[GGA-PBEsol] V4SbSe8 (space group I-4m2), neutral H interstitial, 26-atom cell: largest shift of a host atom = 0.141 Å
[r²SCAN] Ga8P3As5 (space group R3m), neutral P-on-Ga antisite (site 5 of 8), 48-atom cell, from the pure elements: formation energy = 3.04 eV
[GGA-PBEsol] tetragonal Nb5Pd4As4 (space group I4/m, #87), (1 1 0) surface plane, 7.4 Å film: surface energy = 1.59 J/m2
[SevenNet-0 (machine-learned potential)] monoclinic ZrPd6Au2 (space group C2/m, #12), (1 0 0) surface plane, 8.4 Å film: surface energy = 1.25 J/m2
[vdW-DF-cx] orthorhombic Zr3Ti2Pt (space group Cmmm, #65) (remark: doubtful: it includes the strain energy of another functional's geometry): formation energy = -0.34 eV/atom
[HSE] monoclinic ordered Cs0.5Rb0.5SbS2 (space group C2, #5), (1 0 0) surface plane, 7.9 Å film: computed smallest direct gap = 2.805 eV
[GGA-PBEsol] tetragonal Y4Pt4GaSn (space group P4/m, #83): formation energy = -1.08 eV/atom
[GGA-PBEsol] Mn4FePtNi4 (space group P4/m): lattice constant a = 6.631 Å, lattice constant c = 2.768 Å, density = 9.622 g/cm³, mean distance to the nearest neighbour = 2.468 Å, shortest distance between two atoms = 2.440 Å
[HISS] tetragonal CoNi3 (space group I4/mmm, #139) (remark: doubtful: the run may have ended in a false, metastable or unconverged electronic or spin state): density of states within about 0.4 eV of the Fermi level = 0.271 states/eV per atom, spin polarisation near the Fermi level = -30.70 %
[HSEsol] rhombohedral YNi2CuGa4 (space group R-3m, #166), (11-20) surface plane, 6.1 Å film (remark: doubtful: it includes the strain energy of another functional's geometry): surface energy = 1.39 J/m2
[PET-MAD-S 1.6 (machine-learned potential)] orthorhombic TaRu6Ga5 (space group Cmmm, #65) (remark: without LO-TO splitting): highest zone-center phonon frequency = 242 cm-1
[r²SCAN] CaSnO3 (space group R-3), Ru substituting for Sn, 1 in 8: substitution energy = 2.63 eV
[LDA+U] ZnGa2S2Te2 (space group P1): hole mass (harmonic mean over directions) = 0.280 m_e
[HSE] monoclinic ScHf2Cu9 (space group C2/m, #12), Au_Cu (site 3 of 3), 1 in 27: density of states within about 0.4 eV of the Fermi level = 0.595 states/eV per atom
[r²SCAN] HfPdCu (space group I4mm), (100) surface, 8.4 Å film: work function = 4.08 eV
[r²SCAN] tetragonal B4P2AsSb (space group P-4m2, #115), S_As, 1 in 8 (remark: doubtful): substitution energy = 1.23 eV
[TM] tetragonal CsMnF4 (space group P4/n, #85), Cd_Mn, 1 in 4: net spin moment of the cell = 11 μB, largest spin moment on one atom = 3.560 μB
[r2SCAN+rVV10] rhombohedral MoNiAl10 (space group R-3, #148), Co_Ni, 1 in 4: substitution energy = 0.00 eV
[MS-PBEl] rhombohedral Te2As2S (space group R-3m, #166), two-dimensional (2D) nanosheet, 1 layer: hole mass (harmonic mean over directions) = 0.216 m_e
[r²SCAN] CuInSiTe4 (space group I-4), S substituting for Te, 1 in 20: computed widest gap near the Fermi level = 1.246 eV, computed gap between filled and empty levels = 1.246 eV
[r²SCAN] orthorhombic NiYb (space group Pnma, #62): formation energy = -0.31 eV/atom; vs lab value: formation enthalpy = -56 kJ/mol (direct reaction calorimetry)
[GGA-PBEsol] orthorhombic TiWPt2Al4 (space group Pmm2, #25), Zn_Al (site 2 of 4), 1 in 16: substitution energy = 0.53 eV
[r²SCAN] Zr5Cu2Al (space group I4/mmm), (100) surface, 4.3 Å film: density of states within about 0.2 eV of the Fermi level = 1.073 states/eV per atom
[PET-OMAD-S (machine-learned potential)] trigonal Zr2CuZn6 (space group P-3m1, #164): shear modulus (Hill average) = 45.59 GPa, Young's modulus (Hill average) = 120.5 GPa, elastic constant C11 = 186.9 GPa, elastic constant C12 = 62.67 GPa, elastic constant C13 = 90.84 GPa, elastic constant C33 = 148.8 GPa